Computed values

Co3NiSi8 (space group I4/mmm, No. 139) was studied in PBEsol, where its a-axis lattice constant equals 5.326 angstrom and its lattice parameter c equals 10.63 angstrom.
Within PBEsol, a slab model of the (100) surface of BaZn2Sn2 (thickness ≈ 7 Å) is found to have an a-axis lattice constant of 4.723 angstrom, a b lattice parameter of 11.07 angstrom, an average nearest-neighbor distance of 2.883 angstrom and a thickness excluding van der Waals radii of 5.104 angstrom.
Within PBEsol, Al substituting for Mg in MgZn2O3 (space group P31m) (1 in 6) is found to have an a-axis lattice constant of 5.624 angstrom, a lattice parameter c of 5.194 angstrom, a ⟨d_NN⟩ (dopant site, 4-fold coordination) of 1.803 angstrom and a change in average atomic volume of -0.006 %.
Within PBEsol, N substituting for O (1-fold site) in BiAuO3 (space group Ama2, No. 40) (16.7% N-doped) is found to have an a-axis lattice constant of 5.662 angstrom, a b lattice parameter of 13.37 angstrom, a lattice parameter c of 3.896 angstrom and a change in average atomic volume of -0.732 %.
Within PBE, Sb substituting for Si (site 1 of 3) in ordered Si0.375Ge0.625 (space group P3m1, No. 156) (1 of 12 replaced) is found to have an a-axis lattice constant of 4.031 angstrom, a lattice parameter c of 13.12 angstrom, a ⟨d_NN⟩ (dopant site, 4-fold coordination) of 2.655 angstrom and a change in average atomic volume of 2.683 %.
Mg2SnS3 (space group P-3m1, No. 164) was studied in r2SCAN, where its a-axis lattice constant equals 3.809 angstrom, its lattice parameter c equals 9.573 angstrom, its density equals 3.638 g/cm³, its average nearest-neighbor distance equals 2.674 angstrom and its shortest interatomic distance equals 2.627 angstrom.
S substituting for I in TlI (space group Fm-3m) (1 in 16) was studied in PBE, where its a-axis lattice constant equals 7.023 angstrom, its ⟨d_NN⟩ (dopant site, 6-fold coordination) equals 3.075 angstrom and its change in average atomic volume equals -3.865 %.
Te substituting for Sb in orthorhombic zinc monoantimonide (1 of 16 replaced) was studied in r2SCAN, where its a-axis lattice constant equals 6.236 angstrom, its b lattice parameter equals 7.744 angstrom, its lattice parameter c equals 8.141 angstrom, its ⟨d_NN⟩ (dopant site, 5-fold coordination) equals 2.857 angstrom and its change in average atomic volume equals 0.504 %.
ThIr3B2 (space group P6/mmm) was studied in r2SCAN (remark: doubtful: the k-mesh, or the interpolation on it, may be too coarse), where its a-axis lattice constant equals 5.475 angstrom and its lattice parameter c equals 3.218 angstrom. When it is measured, a = 5.449, c = 3.23 Å (diffraction).
Within PBEsol, Sc2TiSiO7 (space group Cm, No. 8) is found to have an a-axis lattice constant of 6.394 angstrom, a b lattice parameter of 8.654 angstrom and a lattice parameter c of 4.947 angstrom.
Se substituting for As in cubic boron monoarsenide (space group F-43m, No. 216) (1 of 16 replaced) was studied in PBEsol, where its a-axis lattice constant equals 4.777 angstrom, its ⟨d_NN⟩ (dopant site, 4-fold coordination) equals 2.107 angstrom and its change in average atomic volume equals 0.132 %.
aluminium (Al) (space group C2/m, No. 12) was studied in PBE, where its a-axis lattice constant equals 4.938 angstrom, its b lattice parameter equals 2.848 angstrom, its lattice parameter c equals 2.866 angstrom, its density equals 2.719 g/cm³, its average nearest-neighbor distance equals 2.848 angstrom and its avg. distance from Al to its 12 NNs equals 2.856 angstrom. Experiment gives Al (Fm-3m) a density of 2.7 g/cm³ (cast).
Within PBEsol, S substituting for N (next to 3 Hf and 3 Nb) in HfTaNb2N4 (space group P3m1) (1 in 16) is found to have an a-axis lattice constant of 3.009 angstrom, a lattice parameter c of 11.16 angstrom, a ⟨d_NN⟩ (dopant site, 6-fold coordination) of 2.348 angstrom and a change in average atomic volume of 2.916 %.
Sn substituting for Al (site 1 of 3) in ordered Ga0.5Al1.5O3 (space group R3, No. 146) (1 of 12 replaced) was studied in PBEsol, where its a-axis lattice constant equals 4.900 angstrom, its lattice parameter c equals 13.26 angstrom, its ⟨d_NN⟩ (dopant site, 6-fold coordination) equals 2.167 angstrom and its change in average atomic volume equals 3.876 %.
HfSnS4 (space group P2/m) was studied in r2SCAN+D3(BJ), where its a-axis lattice constant equals 5.916 angstrom, its b lattice parameter equals 3.630 angstrom, its lattice parameter c equals 6.362 angstrom, its density equals 5.172 g/cm³, its average nearest-neighbor distance equals 2.541 angstrom and its cell angle beta (conventional cell) equals 91.27 deg.
Within PBEsol, K2NiF4-type Ba2ZrO4 is found to have an a-axis lattice constant of 4.175 angstrom, a lattice parameter c of 13.39 angstrom, a density of 6.117 g/cm³, an average nearest-neighbor distance of 2.245 angstrom and a shortest interatomic distance of 2.088 angstrom. Experiment gives it a = 4.205, c = 13.587 Å (diffraction).
O substituting for N (site 2 of 2) in beta-trisilicon tetranitride (4.17% O-doped) was studied in PBEsol, where its a-axis lattice constant equals 7.660 angstrom, its lattice parameter c equals 2.927 angstrom, its ⟨d_NN⟩ (dopant site, 3-fold coordination) equals 1.812 angstrom and its change in average atomic volume equals 0.608 %.
ordered Ta0.5Nb0.5N (space group Cm, No. 8) was studied in PBE, where its a-axis lattice constant equals 7.841 angstrom, its b lattice parameter equals 9.065 angstrom and its lattice parameter c equals 5.233 angstrom.
rhombohedral BaTiO3 (space group R3m) was studied in PBE, where its a-axis lattice constant equals 5.749 angstrom, its lattice parameter c equals 7.097 angstrom, its density equals 5.719 g/cm³, its average nearest-neighbor distance equals 2.058 angstrom and its avg. distance from Ti to its 3 NNs equals 1.872 angstrom. As measured, BaTiO3 (R3m) has a = 5.654, c = 6.954 Å (diffraction). As measured, BaTiO3 (perovskite, P4mm) has a density of 6.02 g/cm³.
TaWMo (space group I4mm, No. 107) was studied in r2SCAN, where its a-axis lattice constant equals 3.195 angstrom and its lattice parameter c equals 9.668 angstrom.
Within PBE, Sn substituting for Mg in Li2Mg (space group Cmcm, No. 63) (1 of 12 replaced) is found to have an a-axis lattice constant of 4.844 angstrom, a b lattice parameter of 10.27 angstrom, a lattice parameter c of 4.875 angstrom, a ⟨d_NN⟩ (dopant site, 14-fold coordination) of 3.099 angstrom and a change in average atomic volume of -1.294 %.
ordered Hf0.4Zr0.6S2 (space group C2/m, No. 12) was studied in r2SCAN+D3(BJ), where its a-axis lattice constant equals 22.31 angstrom, its b lattice parameter equals 3.655 angstrom, its lattice parameter c equals 8.625 angstrom, its density equals 4.663 g/cm³, its average nearest-neighbor distance equals 2.549 angstrom and its cell angle beta (conventional cell) equals 105.5 deg.
ScPb2NbO6 (space group Amm2, No. 38) was studied in r2SCAN, where its a-axis lattice constant equals 8.063 angstrom, its b lattice parameter equals 5.841 angstrom, its lattice parameter c equals 5.946 angstrom, its density equals 7.688 g/cm³, its average nearest-neighbor distance equals 2.033 angstrom and its avg. distance from Nb to its 4 NNs equals 1.908 angstrom.
Within r2SCAN, TaWAl10 (space group P312, No. 149) is found to have an a-axis lattice constant of 4.907 angstrom and a lattice parameter c of 8.903 angstrom.